Computed values

Crystal, Symmetry, System, Method, Remark, Result, experiment
Si, Ia-3, +0.5% biaxial strain in the (110) plane, PBEsol, "metallic, and in good metals electrons carry most of the heat; the lattice part leaves out scattering by electrons, so may be too high", lowest ω_opt(Γ) (< 0 if imaginary) 150.1 cm^-1; Tr(κ_L)/3 at room temperature 15.37 W m⁻¹ K⁻¹; lattice thermal conductivity (κ_xx + κ_yy + κ_zz)/3 at room temperature with one isotope per element 15.64 W m⁻¹ K⁻¹, "unstrained Si (Ia-3): thermal conductivity = 20 W/(m K) (polycrystal, 300 K, measured total)"
RuPtGa2, P4/mmm, -, PET-OMat-S (machine-learned potential), -, lowest ω_opt(Γ) (< 0 if imaginary) 88.88 cm^-1, -
Sc4Pt3, R-3m, -, PBEsol, -, lowest ω_opt(Γ) (< 0 if imaginary) 71.95 cm^-1; phonon-limited in-plane resistivity ρ_ab at room temperature 35.42 μΩ-cm; ρ_ph(300 K) along c 38.78 μΩ-cm; dimensionless electron–phonon coupling λ_el-ph 0.346; electron MFP at room temperature 6.021 nm, -
scandium indium aluminum nitride (Sc3In2AlN6), "Amm2, no. 38", -, SevenNet-l3i5 (machine-learned potential), -, lowest ω_opt(Γ) (< 0 if imaginary) -170.8 cm^-1, -
Sr3In2O5Se, "P4/mmm, no. 123", -, HSE12s, -, lowest ω_opt(Γ) (< 0 if imaginary) -83.89 cm^-1, -
Ir5CuAl4, P4/mmm, -, PBEsol, -, lowest ω_opt(Γ) (< 0 if imaginary) 63.79 cm^-1; phonon-limited in-plane resistivity ρ_ab at room temperature 5.807 μΩ-cm; ρ_ph(300 K) along c 14.69 μΩ-cm; dimensionless electron–phonon coupling λ_el-ph 0.210; electron MFP at room temperature 35.09 nm, -
Ti2PtAu intermetallic, "Cmmm, no. 65", -, PBEsol, -, lowest ω_opt(Γ) (< 0 if imaginary) 89.77 cm^-1; dimensionless electron–phonon coupling λ_el-ph 0.484; electron MFP at room temperature 4.076 nm, -
MgSc2Zr intermetallic, "P4/mmm, no. 123", -, r²SCAN, -, lowest ω_opt(Γ) (< 0 if imaginary) 142.2 cm^-1, -
Al5PBi2Sb2, "R3m, no. 160", +1.6% biaxial strain in the (0001) plane, PET-OMat-S (machine-learned potential), -, lowest ω_opt(Γ) (< 0 if imaginary) 29.60 cm^-1, -
strontium antimonide (SrSb3), "C2/m, no. 12", -, r²SCAN, -, lowest ω_opt(Γ) (< 0 if imaginary) 24.84 cm^-1, -
PbBrI, "R-3m, no. 166", -2% biaxial strain in the (0001) plane, rVV10, -, lowest ω_opt(Γ) (< 0 if imaginary) 18.01 cm^-1, -
sodium bismuth zirconium oxide (NaBiZr2O6), "Imm2, no. 44", -, MACE-MPA-0 (machine-learned potential), -, lowest ω_opt(Γ) (< 0 if imaginary) -46.77 cm^-1, -